DFT results

Crystal & Space group & Case & experiment & Method & Computed band gap [eV] \\
\hline
trigonal cesium rubidium cadmium phosphide CsRbCd2P2 & P-3m1 & - & - & r2SCAN0 & 1.87 \\
tetragonal lithium oxide LiO & P4_2/mnm & -0.8% uniaxial strain along [100] & unstrained LiO (P63/mmc): optical gap 3.0 eV (powder, 295 K, UV/Vis diffuse reflectance) & HSE & 5.54 \\
orthorhombic hafnium tin oxide HfSnO4 & Pmmm & - & - & r²SCAN & 2.74 \\
rhombohedral TlAlPAs & R3m & - & - & HSE & 0.83 \\
monoclinic CsRbHfCl2I4 & Cm & - & - & MS0 & 2.74 \\
tetragonal Cs2MgI2Cl2 & I4/mmm & -0.75% uniaxial strain along [100] & - & r²SCAN & 4.08 \\
rhombohedral indium gallium zinc oxide InGaZnO4 & R3m & -2% biaxial strain in the (11-20) plane & unstrained InGaZnO4 (R-3m): band gap 3.5 eV (single crystal) & r²SCAN & 1.77 \\
tetragonal tantalum palladium germanide TaPdGe2 & P4/nmm & on the lattice of TaCuGe2 & - & r2SCAN+SOC & 0.00 \\
monoclinic magnesium cadmium zinc selenide MgCd2ZnSe4 & Cm & - & - & PBEsol+U & 1.05 \\
As2O3 & P-421c & - & As2O3 (monoclinic, P21/c): band gap 4.0 eV & HSE & 4.30 \\
HgGa2PbBr4 & C2/m & - & - & evGW0@r2SCAN & 2.29 \\
wurtzite BeO & P6_3mc & - & band gap 10.6 eV (wurtzite) & mTASK & 10.28 \\